1. B2 RbI: SCAN effective mass of electrons 0.30 m_e [expt.: RbI (Fm-3m): electron mass = 0.72 m_e (polaron mass, cyclotron resonance)]
2. LiBSnO4 (I-4): DFT-PBEsol K0 82 GPa
3. SrCa3S4 (Pm-3m): PET-MAD-S 1.6 (machine-learned potential) cell volume per atom 24.4 Å3/atom
4. wurtzite BeO (P6_3mc), (0001) plane strained biaxially by -1.5%: GW (G₀W₀@PBEsol) calculated direct gap Eg,dir 10.64 eV [expt.: unstrained BeO (P63mc): band gap = 10.4 eV]
5. HgCdSeTe (Pmm2): DFT-PBEsol cell volume per atom 31.5 Å3/atom
6. cubic BAs, (001) plane strained biaxially by +1.5%: DFT-PBEsol ρ_calc 5.137 g cm⁻³, average nearest-neighbor distance ⟨dNN⟩ 2.080 Å, shortest B nearest-neighbour distance 2.080 Å, longest B–neighbour distance in the first coordination sphere 2.080 Å, perpendicular strain ε⊥ along the (001) normal -0.777 % [expt.: unstrained BAs (F-43m): density = 5.22 g/cm³]
7. MgZnSe2 (P-4m2): DFT-PBEsol aggregate shear-wave velocity VS 2.155 km s⁻¹, Debye temperature from elastic wave velocities 249.0 K
8. vacancy-ordered double perovskite Cs2PtCl6 (Fm-3m): LAK cell volume per atom 29.9 Å3/atom [expt.: volume = 29.35 Å³/atom (diffraction)]
9. rock-salt PbSe, ε_[001] = +1.5%, uniaxial: GW (G₀W₀@PBEsol) calculated electronic band gap 0.62 eV [expt.: unstrained PbSe (Fm-3m): band gap = 0.26 eV (295 K, optical absorption edge)]
10. SiPt (Pmma): DFT-PBE (remark: doubtful) average Fermi velocity 6.429 10⁵ m/s
11. NaInSe2 (R-3m), (0001) plane strained biaxially by -2.4%: HSE06@PBE calculated electronic band gap 1.70 eV
12. hexagonal ReB2: DFT-PBEsol N(E) within ~0.2 eV of EF 0.211 states/eV per atom, Drude ħω_p (rms average over x, y and z) 6.128 eV, Drude ħω_p (ab-plane component) 4.575 eV, intraband plasma energy for polarisation parallel to the c axis 8.415 eV, (ρλ)_avg over directions 10.84 10⁻¹⁶ Ω m², in-plane ρ0 × λ (⊥ c) 17.16 10⁻¹⁶ Ω m²